First-principles data

Hg2SnF6 (space group R-3) was studied in DD-r²SCANH with spin-orbit coupling, where its calculated band gap equals 5.16 eV.
VOF2 (vanadium oxydifluoride) (space group Cc) was studied in r²SCAN+U, where its calculated band gap equals 1.94 eV.
Within DFT (r2SCAN), CsLiWO4 (cesium lithium tungstate) (space group I-4) is found to have a calculated band gap of 5.46 eV.
In experiments on BaMgF4 (Cmc21), the optical gap is 9.5 eV (absorption onset from transmission and excitation spectra). Within DFT (PBE), BaMgF4 (barium magnesium fluoride) (space group Cmc2_1) is found to have a calculated band gap of 6.85 eV.